When Sn2SiGeO8 (C2) is calculated with PBE+D3(BJ), the ΔHf is -1.72 eV/atom.
We ran DFT (PBE) on a neutral arsenic antisite on the platinum site in LaIrSi-type BaPtAs (24-atom host supercell, chemical potentials taken from the elemental phases) (remark: doubtful: it includes the strain energy of another functional's geometry) and found that its formation enthalpy is 1.47 eV.
We ran DFT (PBEsol) on Si2GeSn (R3m) and found that its average volume per atom is 24.2 Å³ per atom.
We ran DFT-LDA on the (0001) A-type Gd2O3 surface (5.8-Å-thick slab) and found that its E_surf is 1.05 J m⁻².
When CoCu2 (I4/mmm) is calculated with revPBE, the net magnetic moment μ is 0.54 μ_B/atom.
When the neutral germanium vacancy in a sheet of GeSc2SeTe3 (28-atom host supercell) is calculated with DFT (PBEsol), the thickness d from the bottommost to the topmost atom is 10.55 Å, the mean outward displacement of first-shell atoms from the defect site is -0.120 Å and the maximum change in position of a host atom is 0.199 Å.
When K2PdAs2 (Cmcm) is calculated with PET-OMat-S (machine-learned potential), the ΔHf is -0.49 eV/atom.
When the (11-20) Ga2Al2As3Sb surface (R3m) (6.1-Å-thick slab) is calculated with PET-MAD-S 1.6 (machine-learned potential), the E_surf is 0.73 J m⁻².
We ran BLYP on the (001) surface of AgCu2Sn (Cmcm) (4.4 Å film) (remark: doubtful: it includes the strain energy of another functional's geometry) and found that its E_surf is 0.34 J m⁻².
We ran DFT-LDA on neutral oxygen in an interstitial position in β-Si3N4 (28-atom simulation cell, Si-rich chemical potentials) (remark: doubtful: it includes the strain energy of another functional's geometry) and found that its formation enthalpy is 1.62 eV.
When V2W3 (C2/m) is calculated with optB88-vdW, the DOS within ~0.2 eV of EF is 0.619 states/eV per atom.
We ran DFT (PBE) on a slab cut parallel to the (100) plane of VO2 (thickness of about 9 Å, with substitution of the outermost O by S) and found that its DOS within ~0.2 eV of EF is 0.381 states/eV per atom, its spin polarisation of the electronic states near the Fermi level is 86.01 % and its largest on-site spin moment is 1.415 μ_B.
When InAl2GaO6 (R3) is calculated with SevenNet-l3i5 (machine-learned potential), the average volume per atom is 10.0 Å³ per atom.
When BaZnAsF (P4/nmm) is calculated with DFT (PBEsol), the average volume per atom is 20.7 Å³ per atom.
We ran DFT (PBEsol) on S-MgCuAl2 and found that its DOS within ~0.2 eV of EF is 0.283 states/eV per atom.
We ran DFT (PBEsol) on the (11-20) TiBi2AlO6 surface (R-3) (5.5-Å-thick slab) and found that its E_vac − E_VBM is 3.59 eV.
When AlYO3 (P3m1) is calculated with DFT-LDA, the average volume per atom is 11.4 Å³ per atom. Measurements on AlYO3 (P63/mmc) find a volume of 12.34 Å³/atom (diffraction).
When a neutral scandium antisite on the tantalum site in ScTaB4 (Pmmm) (biaxial ε∥ = -1.5% in (001) ∥ {10-10}_hex of the parent lattice, cell size 24 atoms) is calculated with DFT (PBE), the mean outward displacement of first-shell atoms from the defect site is 0.002 Å and the maximum change in position of a host atom is 0.006 Å.
When the neutral selenium vacancy in Hf2S3Se (P3m1) (24-atom host supercell) is calculated with DFT (PBE) (remark: doubtful: the moment doesn't fit the electron count, so bands are partly filled on this k-mesh), the total magnetization of the cell is 1.604 μ_B and the largest on-site spin moment is 0.199 μ_B.
We ran DFT-LDA on the (311) surface of In (Fm-3m) (10.1 Å film) (remark: doubtful: it includes the strain energy of another functional's geometry) and found that its E_surf is 0.53 J m⁻². When In (I4/mmm) is measured, the mean surface energy is 0.6 J/m².
When a tungsten dopant on a tantalum site in M'-type YTaO4 (1/4 substitution) is calculated with DFT (PBEsol) (remark: doubtful), the largest on-site spin moment is 0.682 μ_B.
We ran DFT (PBEsol) on the (1 1 0) cubic BN surface (5.1-Å-thick slab) and found that its calculated E_gap is 2.50 eV. In experiments on bulk BN (zincblende, F-43m), the band gap is 6.4 eV (300 K, indirect).
When Sc2AlGaN4 (Cm) is calculated with DFT (PBE), the total (electronic + ionic) dielectric constant is 64.9.
We ran PET-MAD-S 1.6 (machine-learned potential) on AgAu4In5 (Pm) and found that its compression modulus is 57 GPa.
We ran DFT (PBE) on ScInAl4N6 (Cm) and found that its total (electronic + ionic) dielectric constant is 11.0.
When the (11-20) ScAlN2 surface (P3m1) (10.0-Å-thick slab) is calculated with SevenNet-0 (machine-learned potential), the E_surf is 1.15 J m⁻².
When the (0 1 0) HfTiGe2 surface (Amm2) (5.7-Å-thick slab) is calculated with DFT (PBEsol), the DOS within ~0.2 eV of EF is 0.874 states/eV per atom.
When the (1 0 0) HfZrO4 surface (Cmmm) (6.9-Å-thick slab) is calculated with rev-vdW-DF2 (remark: doubtful: the cell isn't fully relaxed), the E_surf is 1.06 J m⁻².
We ran DFT (PBEsol) on a slab cut parallel to the (110) plane of AgSc (thickness of about 7 Å, with substitution of the outermost Sc by La) and found that its WF is 2.74 eV.
We ran DFT-LDA on the (100) surface of Ge2SiC (Pmn21) (6.2 Å film) and found that its DOS within ~0.2 eV of EF is 0.212 states/eV per atom.
We ran GFN1-xTB (tight binding) on GaAlP2 (R3m) and found that its average volume per atom is 21.9 Å³ per atom.
We ran r2SCAN meta-GGA on the neutral silicon vacancy (next to 4 C) in GeSi3C3Sn (P3m1) (32-atom host supercell) and found that its mean outward displacement of first-shell atoms from the defect site is 0.235 Å and its maximum change in position of a host atom is 0.305 Å.